Crystal; Symmetry; System; Functional; Volume [Å3/atom]; experiment
arsenic monosulfide; C2/c; pressure: 3 GPa; HSE06+D3; 22.0; AsS (C2/c) at ambient pressure: volume 25.36 Å³/atom (diffraction)
As2O3; P63mc; at 12 GPa; PBEsol; 10.3; As2O3 (P21/c) at ambient pressure: volume 16.56 Å³/atom (diffraction)